Computed values

1. Ac4SbS3 [I4/mmm]: r2SCAN V/N 31.3 A^3/atom
2. K3Li2Cu3Ti4O12 [C2/m]: r2SCAN+U V/N 11.8 A^3/atom
3. titanium vanadium oxide TiV2O7 [C2/c, No. 15]: r2SCAN+U V/N 10.3 A^3/atom
4. indium gallium phosphide InGaP2 [R3m, No. 160]: HSE06 V/N 23.0 A^3/atom
5. magnesium tin tantalum oxide Mg2SnTa2O9 [Cc, No. 9]: HSE06 V/N 11.4 A^3/atom
6. GeSiS4 [P-4m2]: r2SCAN+rVV10 V/N 21.5 A^3/atom
7. Sc8O7N [Pmmm]: r2SCAN V/N 11.0 A^3/atom
8. NbKB2O6 [Pmn2_1, No. 31]: PBE0 V/N 13.8 A^3/atom
9. Nb-Ag compound Nb3Ag [P4/mmm, No. 123]: r2SCAN+rVV10 V/N 17.7 A^3/atom
10. In2SnSe3 [P-3m1]: r2SCAN V/N 25.9 A^3/atom
11. Sc-Ga compound ScGa2 [Imma, No. 74]: r2SCAN V/N 17.7 A^3/atom [measured: volume = 18.06 Å³/atom (diffraction)]
12. zinc-blende gallium arsenide: HSE06 V/N 22.9 A^3/atom [measured: volume = 22.59 Å³/atom (diffraction)]
13. OF2 [Imm2]: rev-vdW-DF2 V/N 15.8 A^3/atom
14. AlGa2Mg6LiTe9 [P2/c, No. 13]: r2SCAN+rVV10 V/N 31.7 A^3/atom
15. Ir-Ti-Al compound Ir2TiAl [I4/mmm, No. 139]: r2SCAN V/N 14.2 A^3/atom
16. potassium tantalum ruthenium telluride KTa2RuTe3 [Pm, No. 6]: vdW-DF3-opt2 V/N 26.5 A^3/atom
17. ZrSi2 [P42/nmc]: r2SCAN V/N 16.8 A^3/atom [measured: ZrSi2 (Cmcm): volume = 16.71 Å³/atom (diffraction)]
18. Rb2Zn5O6 [P-4m2]: HSE06 V/N 14.8 A^3/atom
19. mercury cadmium zinc sulfide Hg2CdZnS4 [I-4, No. 82]: r2SCAN+rVV10 V/N 23.7 A^3/atom
20. Li7MgCu4Ge3Si [P-42m]: r2SCAN+rVV10 V/N 12.9 A^3/atom
21. Hf-Co-Cu-Sn compound Hf2CoCuSn2 [P-42c, No. 112]: r2SCAN V/N 19.0 A^3/atom
22. KHf2Zr4As3Te6 [Cm]: r2SCAN V/N 30.4 A^3/atom
23. KHg2 [P6/mmm]: r2SCAN V/N 31.0 A^3/atom [measured: KHg2 (Imma): volume = 30.55 Å³/atom (diffraction)]
24. Ra3La(BO3)3 [R-3]: r2SCAN V/N 15.9 A^3/atom